At the MACE-MPA-0 (machine-learned potential) level, tetragonal LiY2AuO2Te2 (space group P-4m2) shows a lowest optical phonon at the zone centre (negative if imaginary) of 34.92 cm⁻¹. At the r²SCAN level, tetragonal HfZrN2O (space group I4mm) (at 9 GPa) shows a volume of 17 Å³/atom. At the r²SCAN level, Al2SnGeSe3S (space group Cm) shows a volume of 24 Å³/atom. At the r²SCAN level, monoclinic Hg2Zn4TeSSe4 (space group C2) shows a calculated band gap of 0.8 eV. According to r²SCAN, tetragonal MgAg2GeS4 (space group P-42m) (on the lattice of MgAg2SnS4) has a mean distance to the nearest neighbour of 2.383 Å and a mean distance from the Ge site to its 4 nearest neighbours of 2.266 Å. At the DFT-LDA level, tetragonal CaGeO (space group P4/nmm) shows an energy of formation of -2.0 eV/atom. According to r²SCAN, D022-MgAl3 has a density of states within about 0.2 eV of the Fermi level of 0.357 states/eV per atom and a mean Fermi velocity of 12.81 10⁵ m/s. At the r²SCAN level, tetragonal ordered In0.25Ga0.75N (space group P-4m2) (+1.5% uniaxial strain along [100]) shows a calculated band gap of 1.2 eV. Measurements on In0.25Ga0.75N (alloy, wurtzite, P63mc) find a band gap of 2.71 eV (film, spectroscopic ellipsometry).